rhombohedral Bi3AsSe6 in #160 | HSEsol | calculated minimum vertical band gap: 0.492 eV
monoclinic Au2RbCsTe2Se4 in #5 | PBEsol | calculated minimum vertical band gap: 0.879 eV
In4AlAs5 in R3m, on the lattice of In4AlP5 | HISS | calculated minimum vertical band gap: 1.815 eV
scheelite-type zirconium germanate, -1.6% biaxial strain in the (100) plane | r2SCAN | calculated minimum vertical band gap: 4.731 eV
orthorhombic titania in #29, on the lattice of HfO2 | vdW-DF-C09 | calculated minimum vertical band gap: 2.061 eV [experimental value: unstrained TiO2 (anatase, I41/amd): smallest direct gap 3.98 eV (experiment quoted from earlier work)]
GaAlPSb in Pmm2 | B3LYP | calculated minimum vertical band gap: 1.437 eV
rhombohedral InRb2KCl6 in #148 | PBEsol | calculated minimum vertical band gap: 3.824 eV
GaBAs2 in R3m, at 2.5 GPa | HSE06 | calculated minimum vertical band gap: 1.234 eV
tetragonal SnAl2ZnN4 in #82 | LDA | calculated minimum vertical band gap: 2.273 eV
RbBaHgSb in F-43m, on the lattice of KBaHgSb | vdW-DF3-opt2 | calculated minimum vertical band gap: 1.123 eV
cubic GaBaH5 in #216 | MS2 | calculated minimum vertical band gap: 3.202 eV
tetragonal Al2Ga3Sb5 in #119 | mTASK | calculated minimum vertical band gap: 1.278 eV [experimental value: Al0.4Ga0.6Sb (alloy, F-43m): band gap 1.16 eV (300 K, cast ingot, p-type 8.6e17 to 2.8e18 cm-3, optical)]
orthorhombic Ti2LaKO6 in #44 | LC-ωPBE | calculated minimum vertical band gap: 9.004 eV
triclinic Pb5Sn3O12 in #1, -0.5% biaxial strain in the (001) plane | LDA | calculated minimum vertical band gap: 0.943 eV
Y2AlInI8 in P-1 | HSE06 | calculated minimum vertical band gap: 1.486 eV
Zn2SnSe4 in I-4, at 6 GPa | rVV10 | calculated minimum vertical band gap: 0.624 eV
cubic TiCu3LiTe4 in #215 | HSE06 | calculated minimum vertical band gap: 2.077 eV
rhombohedral WSSe in #160, +1.5% biaxial strain in the (0001) plane, other dimensions held | HSE06+D3(BJ) | calculated minimum vertical band gap: 2.171 eV | strain-induced change in total energy: 7.404 meV per atom | mean biaxial stress (tension positive): 4.523 GPa [experimental value: WSSe (alloy, P63/mmc): optical gap 1.77 eV (1 layer, micro-photoluminescence peak)]
tetragonal Cu2LuLaO2S2 in #99 | DSH+SOC | calculated minimum vertical band gap: 2.925 eV
rhombohedral MgAsO3 in #148 | HSE06 | calculated minimum vertical band gap: 3.528 eV
CoI3 in R-3, at 1.5 GPa | vdW-DF-cx | calculated minimum vertical band gap: 0.521 eV
orthorhombic Tl2H2I3Br in #42 | rSCAN | calculated minimum vertical band gap: 2.270 eV
KLaSe2 in R-3m, on the lattice of KSmSe2 | TASK | calculated minimum vertical band gap: 3.679 eV
tetragonal TiSi4C5 in #82, +2.4% biaxial strain in the (001) plane | HSE06 | calculated minimum vertical band gap: 2.951 eV
orthorhombic lanthanum indate, -0.75% uniaxial strain along [100] | HSE06 | calculated minimum vertical band gap: 4.354 eV | strain-induced change in total energy: 0.409 meV per atom | stress along the uniaxial loading direction (positive for tension): -1.245 GPa
hexagonal magnesium boron nitride in #176, at 6 GPa | r2SCAN | calculated minimum vertical band gap: 3.291 eV
rhombohedral Al2In2P3Sb in #160, +2% biaxial strain in the (11-20) plane | evGW@r²SCAN | calculated minimum vertical band gap: 1.117 eV
monoclinic Al2NaS3I in #8, on the lattice of AgAl2S3I | LDA | calculated minimum vertical band gap: 2.086 eV
KBe2BO3F2 in R32, -0.75% biaxial strain in the (10-10) plane | HSE06 | calculated minimum vertical band gap: 8.188 eV [experimental value: unstrained KBe2BO3F2 (R32): optical gap 8.43 eV (UV absorption edge)]
monoclinic Ca4SrS5 in #12 | HLE16 | calculated minimum vertical band gap: 3.870 eV
trigonal ZrSc2SrO6 in #164 | ωB97X | calculated minimum vertical band gap: 10.03 eV
tetragonal GaSc2N3 in #139, +2% biaxial strain in the (001) plane, other dimensions held | LDA | calculated minimum vertical band gap: 0.461 eV